We ran LDA on rhombohedral Sb (R-3m) (+0.75% biaxial strain in the (0001) plane) and found that its strain energy per atom is 0.810 meV atom⁻¹ and its average in-plane stress (tensile positive) is 0.761 GPa.

We ran r2SCAN on monoclinic ordered Hf<sub>0.5</sub>Zr<sub>0.5</sub>NiSi<sub>2</sub> (Pm, #6) ((001)-plane biaxial strain: +3%) and found that its DOS within ~0.2 eV of E<sub>F</sub> is 0.319 states/eV per atom.

When HfTaCSi (R3m) is calculated with PET-OMat-S (machine-learned potential), the Voigt–Reuss–Hill shear modulus is 42.36 GPa, the Hill Young's modulus E<sub>H</sub> is 117.7 GPa, the C<sub>11</sub> is 259.3 GPa, the C<sub>12</sub> is 122.3 GPa, the C<sub>13</sub> is 136.8 GPa and the C<sub>33</sub> is 286.4 GPa.

We ran r2SCAN+D3(BJ) on Hf3TiO8 (Pmm2) and found that its volume is 10.7 Å³ per atom.

We ran PBEsol on orthorhombic VTiSi<sub>2</sub> (Cmmm, #65) (-1.5% [001] uniaxial strain) and found that its DOS within ~0.2 eV of E<sub>F</sub> is 0.628 states/eV per atom, its mean carrier speed at the Fermi energy is 3.328 10⁵ m/s, its strain energy per atom is 1.660 meV atom⁻¹ and its uniaxial stress (+ tensile, − compressive) is -2.759 GPa.

We ran SevenNet-0 (machine-learned potential) on tetragonal Bi<sub>2</sub>Se<sub>2</sub>Te (I-4m2, #119) and found that its volume is 37.1 Å³ per atom. Experimentally, Bi2Se2Te (R-3m) has a volume of 29.43 Å³/atom (diffraction).

When tetragonal Ca<sub>2</sub>CuNiO<sub>6</sub> (P4/mmm, #123) is calculated with SevenNet-l3i5 (machine-learned potential) (remark: without LO-TO splitting), the ω<sub>max</sub>(Γ) is 553 cm-1.

When a sheet of TiHfS2Se2 is calculated with SCAN (remark: doubtful: it includes the strain energy of another functional's geometry), the heat of formation is -1.32 eV per atom.